DFT results

Br4I2Na2Te [I4/m, tetragonal] by MACE-MPA-0 (machine-learned potential) (remark: without LO-TO splitting) -> ω_max(Γ) 153 cm⁻¹
Al8Au3Ni [Pm-3m, cubic] by EAM (force field) (remark: without LO-TO splitting) -> ω_max(Γ) 260 cm⁻¹
AuCu2Y3 [P4/mmm, tetragonal] by PET-MAD-S 1.6 (machine-learned potential) (remark: without LO-TO splitting) -> ω_max(Γ) 161 cm⁻¹
O3SnZn [C2/m, monoclinic] by PET-OMat-S (machine-learned potential) (remark: without LO-TO splitting) -> ω_max(Γ) 647 cm⁻¹
Ag2HfTe4Zn [I-4, tetragonal] by DFT-r2SCAN (remark: without LO-TO splitting) -> ω_max(Γ) 185 cm⁻¹
RbKAuSb [P21/m], on the lattice of RbKAuAs by DFT-PBEsol (remark: without LO-TO splitting) -> ω_max(Γ) 198 cm⁻¹
GaAl2BAs4 [R3m] by DFT-r2SCAN (remark: without LO-TO splitting) -> ω_max(Γ) 642 cm⁻¹
Hf2S5SeTi [Cm, monoclinic], +4.5% [100] uniaxial strain, lateral dimensions fixed by HSE06+D3(BJ) (remark: without LO-TO splitting) -> ω_max(Γ) 355 cm⁻¹
chalcopyrite MgN2Si by SOGGA (remark: without LO-TO splitting) -> ω_max(Γ) 870 cm⁻¹ [expt.: MgN2Si (wurtzite-derived orthorhombic, Pna21): highest zone-centre phonon 1026 cm⁻¹ (powder, Raman)]
CdHg4SeTe4 [R3m], +3% biaxial strain in the (11-20) plane by DFT-r2SCAN (remark: without LO-TO splitting) -> ω_max(Γ) 166 cm⁻¹
Cd3S4Zn [Amm2, orthorhombic] by DFT-r2SCAN (remark: without LO-TO splitting) -> ω_max(Γ) 309 cm⁻¹
YCrSi [P4/nmm] by DFT-HSE06 (remark: not the ground state; doubtful; without LO-TO splitting) -> ω_max(Γ) 399 cm⁻¹